First-principles data

trigonal HfTlKF6 (P-31c) was studied in r2SCAN meta-GGA, where its average volume per atom equals 20 Å3/atom. tetragonal GaPt5Fe4 (P4/mmm) was studied in r2SCAN meta-GGA, where its average volume per atom equals 14 Å3/atom. Within r2SCAN meta-GGA, monoclinic ZrY2 (C2/m) is found to have an average volume per atom of 30 Å3/atom. Within r2SCAN+rVV10, orthorhombic MgSr2As2 (Ibam) is found to have an average volume per atom of 28 Å3/atom. Within r2SCAN+U+rVV10, Mn3Sb5O9I3 (P-1) is found to have an average volume per atom of 20 Å3/atom. laurionite-type lead hydroxide iodide was studied in r2SCAN meta-GGA, where its average volume per atom equals 22 Å3/atom. Measurements on it find a volume of 21.56 Å³/atom (diffraction). RaTiO3 (Pm-3m) was studied in r2SCAN meta-GGA, where its average volume per atom equals 13 Å3/atom. trigonal MgCa2BaSi2O8 (P-3m1) was studied in r2SCAN meta-GGA, where its average volume per atom equals 12 Å3/atom. Experiment gives MgCa2BaSi2O8 (P-3) a volume of 12.38 Å³/atom (diffraction).